Computed values

compound	symmetry	system	functional	result	measured
Sc3Zr6C8	P1	-	r²SCAN	volumetric mass density 5.46 g/cm³; energy relative to the most stable decomposition products 27 meV per atom; atomisation energy per atom 7.17 eV per atom; total DOS at the Fermi energy 0.13 per eV per atom	-
AlY4Se3	Pm-3m, no. 221	-	r²SCAN	magnetic moment per atom 0.00 μB per atom	-
Th2LaON3	R-3m, no. 166	-	r²SCAN+rVV10	magnetic moment per atom 0.00 μB per atom	-
orthorhombic CuGeO3	-	compare: mixture	RPBE	RPBE band gap 0.82 eV	band gap = 3.5 eV (orthorhombic chain germanate, optical absorption)
KSr2(CN2)2	P3m1	-	r²SCAN+rVV10	volume per atom 22.2 Å³/atom	-
Al2Fe3Si4(0 1 1) slab	Cmcm, no. 63	ISPIN = 1	r²SCAN	work function Φ 4.46 eV	-
InScO3	R-3, no. 148	-	HSE06+D3	volume per atom 11.9 Å³/atom	-
InKSe2	I4/mcm, no. 140	-	r²SCAN+rVV10	volumetric mass density 4.64 g/cm³; energy relative to the most stable decomposition products -85 meV per atom; atomisation energy per atom 3.34 eV per atom	-
NbMnO5	P4/n, no. 85	-	HSE06	calculated minimum direct band gap 2.73 eV; calculated E_g (with SOC) 2.71 eV	-
Hf7BiSi7BO32	P-42m, no. 111	-	r²SCAN+rVV10	magnetic moment per atom 0.00 μB per atom	-
ordered Ba0.5Ca0.5CO3	P321, no. 150	-	HSE06	calculated VBM–CBM gap 6.10 eV	-
BiBe3Hf2	R-3m, no. 166	-	r²SCAN+rVV10	volume per atom 17.1 Å³/atom	-
ErNaSiO4	Pnma, no. 62	-	HSE06	formation energy from the elements -3.10 eV per atom	-
ordered TiRu2Sn0.5Ge0.5	I41/amd, no. 141	-	r²SCAN+rVV10	formation energy from the elements -0.71 eV per atom	-
Zn41Hf4Sc18	P3, no. 143	neutral hafnium vacancy (V_Hf), in the hafnium-rich limit	r²SCAN	formation enthalpy 0.64 eV	-
Cu2BaSe2	I4/mmm, no. 139	-	r²SCAN	rigidity modulus 22 GPa; Young's modulus E 60 GPa	-
Fe2Co2O3N(1 1 1) slab	Cmm2, no. 35	-	r²SCAN	surface energy per unit area 1.05 J m⁻²	-
Mn8VSi2B9(0 1 0) slab	Cmcm, no. 63	-	r²SCAN	work function Φ 4.25 eV	-
TaAu2CuTe4	P-42m, no. 111	-	r²SCAN+rVV10	K_0 35 GPa	-
enargite Cu3AsS4(1 1 0) slab	-	-	r²SCAN	valence band maximum below the vacuum level 4.98 eV	-
Sc2TeSe2	Immm, no. 71	-	HSE06	calculated VBM–CBM gap 1.33 eV	-
As2S3	P63cm	(10-10) surface	r²SCAN+rVV10	surface energy per unit area 0.34 J m⁻²	-
ZnAgLiSiO4	Pc, no. 7	-	the study of doping limits (r²SCAN, against HSE06's band edges)	E_pin(p-type) − E_VBM 0.85 eV; n-type doping limit below the CBM 1.22 eV; minimum of the electron and hole doping limits 0.85 eV	-
Al2In2PtPd7	Pm, no. 6	-	r²SCAN+rVV10	formation energy from the elements -0.70 eV per atom	-